First-principles data

formula; symmetry; system; method; remark; theoretical band gap [eV]; measured
SrCaO2; #187; -; HSE06; -; 4.66; -
K4CuCrS4; #23; under biaxial strain of -1% in the (001) plane; LDA; -; 0.00; -
HfZrSe4; #12; -; HSE06@PBE; doubtful: the step to a band edge, which was taken from another method's bands, may not hold here; 0.89; -
InB5N3P3; #187; -; rev-vdW-DF2; -; 0.00; -
CaPd2Ge2; I4/mmm; +3% biaxial strain in the (001) plane, other dimensions held; SCAN; -; 0.00; unstrained CaPd2Ge2 (I4/mmm): band gap = 0 eV (a metal, no gap)
rock-salt lead telluride; -; under biaxial strain of -2% in the (001) plane; PBE0; -; 1.59; unstrained PbTe (Fm-3m): band gap = 0.31 eV (direct)
HfTi3Nb2N6; #156; pressurized to 6 GPa; RPBE; -; 0.00; -
Ga3AlP4; #25; -; GW (G0W0@PBEsol); -; 2.13; -